According to r²SCAN, SrAl2ZrO6 (R32) has a calculated band gap of 4.0 eV. According to PW91, Ni4AgCuSn2 (#166) has a formation energy of 0.0 eV per atom. At the PET-MAD-S 1.6 (machine-learned potential) level, HfZr5N6 (Cm) shows a bulk modulus of 239 GPa. According to r2SCAN+D3(BJ), SnZnO2 (P4mm) (at 1 GPa) has a volume of 15 Å³ per atom. According to GGA-PBEsol, Cs2PdI6 (I4/mmm) (-0.5% biaxial strain in the (001) plane) has an energy relative to the unstrained cell of 0.223 meV/atom and a mean in-plane stress, positive in tension of -0.178 GPa. At the RPBE level, CdPbSeTe (#156) shows a volume of 41 Å³ per atom. According to HSE06@PBE, CdZnSSe (#156) has a calculated smallest direct gap of 1.420 eV. Measurements on Cd0.5Zn0.5S0.5Se0.5 (wurtzite, P63mc) find a band gap of 2.43 eV (film, 300 K, optical transmission). At the GGA-PBEsol level, InGaAl2O6 (#146) shows an electron effective mass of 0.29 electron masses.